Computed values

BaNbO₂N (#26) was studied in r²SCAN, where its volume equals 14.4 Å³/atom.
Within r²SCAN, CsNi₂Sb₂ (#12) is found to have a volume of 27.5 Å³/atom.
ordered Rb₀.₈K₀.₂F (#87) was studied in r²SCAN, where its volume equals 21.7 Å³/atom.
ThGeWO₇ (#160) was studied in r²SCAN, where its volume equals 24.2 Å³/atom.
PdInPb (#216) was studied in r²SCAN, where its volume equals 23.7 Å³/atom.
Within LDA, RbBiTi₂O₆ (#38) is found to have a volume of 12.0 Å³/atom.
CaTl₃O (#123) was studied in r2SCAN+rVV10, where its volume equals 23.0 Å³/atom.
tetragonal SiS₂ (#122) was studied in PBEsol, where its volume equals 21.7 Å³/atom. As measured, it has a volume of 21.34 Å³/atom (diffraction).
Within r²SCAN, IrBe₃ (#221) is found to have a volume of 9.7 Å³/atom.
Within r2SCAN+D4, alpha-GeTe (#160) is found to have a volume of 28.0 Å³/atom. Measurements on GeTe (Fm-3m) find a volume of 27.27 Å³/atom (diffraction).
Within r2SCAN+rVV10, LuCl3 (Fm-3m) is found to have a volume of 19.6 Å³/atom.
ThCr2Si2-type BaRu₂As₂ was studied in r²SCAN, where its volume equals 21.5 Å³/atom.